Simulation summary

Calculations on ScSbTe3 (space group Pnma) with PBEsol, with the gap widened to HSE06's yield an electronic permittivity with the gap widened to HSE06's of 15.2 and a static permittivity with the gap widened to HSE06's of 27.9.

Calculations on CaCuPt2O6 (space group Cmmm, no. 65) (temperature: 300) with DFT-HSE06 (remark: without scattering by spins) yield a lattice thermal conductivity in its best direction at 300 K by the Boltzmann equation in HSE06 of 70.69 W/(m K), a mean lattice thermal conductivity with one isotope of each element at 300 K by the Boltzmann equation in HSE06 of 46.93 W/(m K), a lattice thermal conductivity along a at 300 K by the Boltzmann equation in HSE06 of 38.05 W/(m K), a lattice thermal conductivity along b at 300 K by the Boltzmann equation in HSE06 of 29.14 W/(m K) and a lattice thermal conductivity along c at 300 K by the Boltzmann equation in HSE06 of 70.69 W/(m K).

Calculations on TiMo3N4 (space group P-6m2, no. 187) with DFT-r2SCAN yield a shear modulus of 221 GPa and a Young's modulus of 550 GPa.

Calculations on RuO2 (space group P42/mnm) with DFT-r2SCAN yield a net magnetic moment of 0.00 μB per atom.

Calculations on Li2NbVS4 (space group Pmma) with r2SCAN+rVV10 with independent particles and HSE06's gap yield a spread of the onset of absorption between polarisations of 0.25 eV, an electronic permittivity by independent particles of 11.64 and an absorption coefficient at 589 nm of 30.55 per μm.

With r2SCAN+rVV10 with independent particles and HSE06's gap, at long wavelengths, we obtain for Nb2I5Br (space group Pmmn, no. 59) (gap: HSE06, wavelength: 589, thickness: 30) a long-wave refractive index by independent particles of 2.73 and a long-wave birefringence by independent particles of 0.764.

Measurements on SiO2 (rutile (stishovite), P42/mnm) find a highest zone-centre phonon of 967 cm⁻¹ (Raman scattering). Calculations on SiO2 (space group R-3c) with DFT-r2SCAN yield a highest vibration at Γ, without the longitudinal shift of 1190 cm⁻¹, a share of the strongest infrared line between 770 and 1250 cm⁻¹ in the strength of all of 26 %, a strength of the strongest infrared line between 770 and 1250 cm⁻¹ of 713 km/mol per formula unit, a strength per volume of all the infrared lines between 770 and 1250 cm⁻¹ of 64.01 km/mol per Å³ and a strongest infrared line between 770 and 1250 cm⁻¹ of 1055 cm⁻¹.

Calculations on Ga2Al3SI9 (space group P1, no. 1) with DFT-r2SCAN yield a formation energy of -0.71 eV per atom.

Calculations on LaAl3O6 (space group C2/m) with DFT-r2SCAN yield a formation energy of -3.37 eV per atom.

Calculations on NiInO3 (space group P6_3/mmc, no. 194) with DFT-r2SCAN yield a shear modulus of 75 GPa and a Young's modulus of 199 GPa.

With DFT-PBEsol, we obtain for AgTiS2 (space group P6_3/mmc, no. 194) a shear modulus of 28 GPa and a Young's modulus of 77 GPa.

With DFT-PBEsol, we obtain for Sr3Y3N5 (space group Cm) a bulk modulus of 82 GPa.